DFT results

Formula	Symmetry	Functional	Atomic volume [A^3/atom]	experimental value
Al$_{3}$AgNi$_{2}$	P3m1, trigonal	GGA-PBEsol	13.7	-
Al$_{6}$As$_{5}$Se	C2/m, monoclinic	GGA-PBEsol	18.2	-
Au$_{3}$Na$_{2}$RbSb$_{2}$	R$\bar{3}$m, rhombohedral	HSE06	27.8	-
Pd$_{2}$LaBaP$_{2}$	P$\bar{3}$m1, trigonal	GGA-PBEsol	22.0	-
Mg3Y3ZnSi2	P-62m	r²SCAN	21.5	-
PdNi$_{3}$ZrHf$_{2}$As$_{4}$	Cm, monoclinic	HSE06	17.8	-
NiY$_{6}$Ge$_{2}$	P$\bar{6}$2m, hexagonal	GGA-PBEsol	24.0	-
Sr2UAg2S5	C2/m	GGA-PBEsol	22.6	-
SnTiZr$_{2}$Te$_{8}$	P2/m, monoclinic	rVV10	31.7	-
BiAu$_{2}$BaSb	P4/nmm, tetragonal	PET-OMAD-S (machine-learned potential)	27.0	-
SnIn$_{2}$Pd$_{3}$Cu$_{3}$Sb	Pm, monoclinic	MACE-MPA-0 (machine-learned potential)	18.5	-
NiSn2	I4/mcm	r²SCAN	18.8	-
CdCuCsSeS	C2/m, monoclinic	vdW-DF2	31.9	-
Ru$_{2}$MoSi	P4/mmm, tetragonal	r²SCAN	13.4	-
BaIr	R-3m	GGA-PBEsol	35.5	-
Al$_{2}$LuLaO$_{6}$	P4/mmm, tetragonal	GGA-PBEsol	10.2	-
Na2HfI6	R-3	PET-OMat-S+D3(BJ) (machine-learned potential)	36.7	-
Sn$_{3}$AuNi	P2$_{1}$/c, monoclinic	GGA-PBEsol	20.3	-
Lu$_{2}$Ba$_{3}$O$_{5}$Te	P4/mmm, tetragonal	r²SCAN	20.5	-
Bi$_{4}$In$_{3}$AlRb$_{4}$H$_{4}$	P3m1, trigonal	r²SCAN	30.4	-
PdTa$_{8}$	I4/mmm, tetragonal	PET-OMat-S (machine-learned potential)	17.9	-
Zn$_{5}$MgSSe$_{5}$	Pm, monoclinic	GGA-PBEsol	22.4	-
Au$_{3}$Cu$_{5}$Sc$_{2}$Ca$_{6}$	I4mm, tetragonal	GGA-PBEsol	20.8	-
Ag$_{2}$Y$_{2}$TeS$_{3}$	Cm, monoclinic	rSCAN	23.6	-
MgB$_{4}$	Pnma, orthorhombic	r²SCAN	8.9	volume = 9.04 Å³/atom (diffraction)
Mn$_{4}$WNb$_{5}$	P4/mmm, tetragonal	MACE-MPA-0 (machine-learned potential)	15.0	-
Sr$_{2}$GeS$_{4}$	Fddd, orthorhombic	GGA-PBEsol	27.2	-
PtCu$_{3}$Ag$_{3}$	Cmcm, orthorhombic	EAM (force field)	14.3	-
Ag$_{5}$Ti	P4/mmm, tetragonal	SevenNet-0 (machine-learned potential)	17.8	-
MgZnS2	I-42d	r²SCAN+D4	20.9	-
IrCuS$_{2}$	P2$_{1}$/m, monoclinic	LDA	17.5	-
Rh$_{4}$CoRuMoTa	Amm2, orthorhombic	HSE06	13.6	-